Crystal & Space group & Case & Method & Remark & Result & experimental value \\
\hline
titania-II & - & - & r2SCAN+D3(BJ)-ATM & - & static dielectric constant 62 & TiO2 (phase not stated): static permittivity = 100 (same at 1 MHz) \\
BeZnGe2As4 & I-4 & +2.25% shear strain between [100] and [001] & DFT (PBEsol) & without LO-TO splitting & maximum zone-center phonon frequency (no LO-TO splitting) 520 cm^-1 & - \\
Hf2TiRu3Fe3Ge3 & Imm2 & - & vdW-DF2 & - & volume per atom 15 Å^3/atom & - \\
Ca3Cd2Al & P4/mmm & - & PET-MAD-S 1.6 (machine-learned potential) & - & highest phonon frequency at q = 0 for the cell used in the calculation 212.4 cm^-1 & - \\
LaNaOSe & P4/nmm & - & DFT (r2SCAN) & - & volume per atom 21 Å^3/atom & - \\
SrNbNO2 & P4mm & - & DFT (r2SCAN) & - & heat of formation -2.6 eV atom⁻¹ & - \\
BaTeF$_6$ & Fm$\bar{3}$m & - & SevenNet-0 (machine-learned potential) & - & arithmetic mean of the Voigt and Reuss shear moduli 14.30 GPa; Young's modulus E in the Hill approximation 38.44 GPa; c$_{11}$ 106.7 GPa; c$_{12}$ 8.52 GPa; c$_{44}$ 4.11 GPa; Poisson's ratio (Voigt–Reuss–Hill average) 0.345 & - \\
skippenite (Bi$_2$Se$_2$Te) & - & (0001)-plane biaxial strain: -0.75% & SCAN+rVV10 & - & volume per atom 30 Å^3/atom & unstrained Bi2Se2Te (R-3m): volume = 29.43 Å³/atom (diffraction) \\
MgSiAsP & I2$_1$2$_1$2$_1$ & - & AK13 & - & conduction-band effective mass 0.51 m_0 & - \\
Cu$_2$MnSiSe$_4$ & I$\bar{4}$2m & lattice fixed to that of Cu$_2$CdSiSe$_4$ & TASK & - & magnetic moment per atom 0.6 μB per atom & - \\
LaBS$_3$ & C2/m & - & DFT (PBEsol) & without LO-TO splitting & maximum zone-center phonon frequency (no LO-TO splitting) 702 cm^-1 & - \\
Co$_2$PdAl$_3$ & P$\bar{3}$m1 & - & EAM (force field) & - & highest phonon frequency at q = 0 for the cell used in the calculation 295.6 cm^-1; energy relative to the composition-weighted average of PdAl and CoAl in their Pm$\bar{3}$m forms 22.84 meV/atom & - \\
ordered Ba$_{0.2}$Sr$_{0.8}$O & C2/m & - & DFT (LDA) & doubtful & hole eff. mass (directional harmonic avg.) 1.251 m_0 & - \\
In$_5$N$_2$PAs$_2$ & Cm & - & hybrid DFT (HSE06) & - & computed bandgap 0.0 eV & - \\
SrMg2N2 & P-3m1 & +2% biaxial strain in the (0001) plane & DFT (PBEsol) & without LO-TO splitting & maximum zone-center phonon frequency (no LO-TO splitting) 477 cm^-1 & - \\
Ba$_2$SrNa & P4mm & lattice fixed to that of Ba$_2$SrCa & DFT (PBEsol) & - & bulk resistivity × MFP, basal plane 22.26 10⁻¹⁶ Ω m²; c-axis resistivity scaling figure of merit (ρ$_{0λ}$) 41.66 10⁻¹⁶ Ω m² & - \\
sodium diselenide (NaSe) & P$\bar{1}$ & lattice fixed to that of NaS & DFT (PBEsol) & - & computed direct band gap 0.931 eV & - \\
Mg$_3$STe$_2$ & P$\bar{3}$m1 & - & hybrid DFT (HSE06) & - & volume per atom 23 Å^3/atom & - \\
Ga$_2$NP & R3m & - & r2SCAN-L & - & volume per atom 16 Å^3/atom & - \\
Ti6ZnSn & Pm-3 & - & HSEsol & - & computed bandgap 0.0 eV & - \\
ZnPbSn2P3Sb & P1 & +1% biaxial strain in the (100) plane, other dimensions held & DFT (r2SCAN) & - & lowest Γ-point phonon frequency excluding acoustic modes (imaginary reported as negative) 56.02 cm^-1 & - \\
CsK$_2$F$_3$ & P$\bar{3}$m1 & - & DFT (LDA) & doubtful: it includes the strain energy of another functional's geometry & heat of formation -2.8 eV atom⁻¹ & - \\
La$_4$S$_2$TeSeH$_4$ & C2/m & (001)-plane biaxial strain: +2.4% & hybrid DFT (HSE06) & - & computed bandgap 2.8 eV & - \\
Ta$_2$PdSb$_3$ & P$\bar{4}$m2 & - & OFR2 & - & volume per atom 20 Å^3/atom & - \\
Ba2Mn2FeCoP4 & C222 & - & hybrid DFT (HSE06) & - & near-Fermi-level density of states (DOS, window half-width ≈ 0.2 eV) 0.403 states/eV per atom & - \\
Pd$_2$Tl$_3$ & P$\bar{3}$m1 & - & DFT (PBEsol) & - & heat of formation -0.2 eV atom⁻¹ & - \\
LaYFe$_2$Ge$_2$Si$_4$ & Amm2 & - & DFT (PBEsol) & without LO-TO splitting & maximum zone-center phonon frequency (no LO-TO splitting) 429 cm^-1 & - \\
rock-salt cadmium(II) oxide & - & (001)-plane biaxial strain: +1.2% & BLYP & - & lowest Γ-point phonon frequency excluding acoustic modes (imaginary reported as negative) 199.5 cm^-1 & - \\
ordered Sr$_{0.5}$Ca$_{0.5}$S & R$\bar{3}$m & (10$\bar{1}$0)-plane biaxial strain: +3% & DFT (PBEsol) & - & ΔE vs. the undeformed cell 14.42 meV/atom; average of the two in-plane principal stresses (tension taken as positive) 3.054 GPa & - \\
Hf2N2Se & Immm & - & MVS & - & hole eff. mass (directional harmonic avg.) 0.556 m_0 & - \\
Zr₂SSeTe₂ & P3m1 & - & rVV10 & - & lowest Γ-point phonon frequency excluding acoustic modes (imaginary reported as negative) 19.48 cm^-1 & - \\
RbCdYBr$_5$Cl & P1 & - & DFT (r2SCAN) & - & highest phonon frequency at q = 0 for the cell used in the calculation 247.8 cm^-1; energy relative to the composition-weighted average of RbCdYBr$_6$ and RbCdYCl$_6$ in their P312 forms -0.814 meV/atom & - \\